Calculated properties

## Na2AuClBr2 (P3m1)
DFT (PBE) results
m_e*: 0.35 m0

## Cs2HgO2 (I4/mmm)
DFT (PBE) results
lattice parameter a: 4.542 Å
lattice parameter c: 14.62 Å
crystallographic density D_x: 5.489 g/cm³
mean nearest-neighbour (NN) spacing: 2.367 Å
minimum first-shell distance around O: 2.002 Å
longest O–X distance (X = first-shell neighbor): 2.002 Å
experiment: a = 4.35, c = 14.51 Å (diffraction)

## TaNbW2S8 (Pmm2), (010) in-plane biaxial strain of +4.5%
PBE+D3(BJ) results
atomic volume: 19.5 Å^3/atom

## NbSb2 (C2/m), -2.4% biaxial strain in the (010) plane
SCAN results
density of states N(E) averaged over approximately E_F ± 0.2 eV: 0.168 states/eV per atom

## KSr4Co10As10 (I4/m)
DFT (PBE) results
formation energy per atom: -0.56 eV/atom

## Sr2HfTiO6 (P4/mmm), P = 5 GPa
RPBE results
remark: doubtful
hole effective mass (harmonic mean over directions): 1.244 m0

## NiCoB2 (Pmn21)
SevenNet-l3i5 (machine-learned potential) results
formation energy per atom: -0.33 eV/atom

## GaInAs2 (C2/m)
PET-OMAD-S (machine-learned potential) results
formation energy per atom: -0.05 eV/atom

## Sc2Fe3Ga (P63/mmc)
PW91 results
remark: doubtful: it includes the strain energy of another functional's geometry
formation energy per atom: -0.34 eV/atom

## rutile GeO2 (P42/mnm)
DFT (PBEsol) results
hole effective mass (harmonic mean over directions): 1.274 m0

## Cs2Au2Br3Cl3 (Fmm2), (100) in-plane biaxial strain of -2.4%
PET-OMAD-S (machine-learned potential) results
remark: doubtful: this method may have relaxed the cell to another structure than the given one
energy relative to the unstrained structure: -5.697 meV/atom
average in-plane stress (tensile positive): -0.450 GPa

## Mg4TeSe3 (R3m), (0001) in-plane biaxial strain of -2%
DFT (PBE) results
atomic volume: 28.0 Å^3/atom

## GaBP2 (P-4m2)
r2SCAN meta-GGA results
lattice parameter a: 3.488 Å
lattice parameter c: 5.144 Å
crystallographic density D_x: 3.781 g/cm³
mean nearest-neighbour (NN) spacing: 2.113 Å

## fluorite TiO2 (Fm-3m)
DFT (PBEsol) results
m_e*: 0.67 m0
experiment: TiO2 (anatase, I41/amd): electron mass = 1 m_e (approximate)

## BaSr2Zr3O9 (P4/mmm)
r2SCAN meta-GGA results
m_e*: 0.52 m0

## Hf5CN4 (R-3m)
PET-OMAD-S (machine-learned potential) results
softest optical mode frequency at q = 0 (negative if unstable): 80.88 cm⁻¹

## AlB2 (aluminum diboride) (P6/mmm), (10-10) in-plane biaxial strain of +1.5%
rSCAN results
density of states N(E) averaged over approximately E_F ± 0.2 eV: 0.120 states/eV per atom
energy relative to the unstrained structure: 5.445 meV/atom
average in-plane stress (tensile positive): 6.829 GPa

## GaAl3O6 (R-3), biaxially strained by +2% in the (0001) plane, cell otherwise fixed
HSE06@PBE results
calculated band gap: 5.98 eV
experiment: GaAl3O6 (alloy, R-3c): band gap = 7.88 eV (film, XPS energy-loss onset)

## Zr3SiO8 (P-43m), +2.4% uniaxial strain along [110]
GLLB-SC results
m_e*: 2.88 m0

## KCoF3 (potassium cobalt trifluoride) (P4/mmm)
DFT-LDA results
total magnetic moment per atom: 0.00 Bohr magnetons per atom

## MnRuAs (P-62m)
SevenNet-l3i5 (machine-learned potential) results
atomic volume: 14.9 Å^3/atom
experiment: volume = 14.76 Å³/atom (diffraction)

## Ga4AlPAs4 (Cm), (001) in-plane biaxial strain of +1.5%
r2SCAN meta-GGA results
calculated band gap: 1.30 eV

## wurtzite cadmium sulphide (P63mc), (0001) in-plane biaxial strain of -1.6%
DFT-LDA results
energy relative to the unstrained structure: 3.917 meV/atom
average in-plane stress (tensile positive): -1.616 GPa

## HfZr2SnS8 (C2/m), (001) in-plane biaxial strain of -1.5%
PET-OMAD-S+D3(BJ) (machine-learned potential) results
energy relative to the unstrained structure: 3.426 meV/atom
average in-plane stress (tensile positive): -1.774 GPa

## Zn5S4Te (I-4m2)
PET-OMat-S (machine-learned potential) results
bulk modulus B: 62 GPa

## HfZrCSe (R3m), -2.4% biaxial strain in the (0001) plane
DFT (PBEsol) results
atomic volume: 15.4 Å^3/atom

## TlNaF2 (R-3m)
DFT (PBEsol) results
softest optical mode frequency at q = 0 (negative if unstable): 51.23 cm⁻¹

## D022 tantalum trialuminide, +2% [110] uniaxial strain
PET-OMat-S (machine-learned potential) results
energy relative to the unstrained structure: 4.833 meV/atom
axial stress under uniaxial loading (tensile positive): 4.793 GPa

## CaZn3O4 (R3m), -2.4% uniaxial strain along [11-20]
DFT (PBEsol) results
hole effective mass (harmonic mean over directions): 1.017 m0
energy relative to the unstrained structure: 1.709 meV/atom
axial stress under uniaxial loading (tensile positive): -2.227 GPa

## high-temperature clinoenstatite (magnesium metasilicate), (001) in-plane biaxial strain of +0.75%
HSE06@PBE results
calculated smallest direct gap: 6.463 eV
experiment: unstrained MgSiO3 (enstatite, Pbca): band gap = 8.8 eV (300 K, normal-incidence specular reflectance)

## SnSb2P2I2 (R3m)
PBE+D3(BJ) results
formation energy per atom: -0.05 eV/atom

## isoferroplatinum (Pt3Fe)
DFT (PBE) results
remark: not the ground state
polycrystalline longitudinal sound velocity: 4.396 km/s
shear sound speed (polycrystalline): 2.216 km/s
Debye temperature Θ_D from the average sound velocity: 300.5 K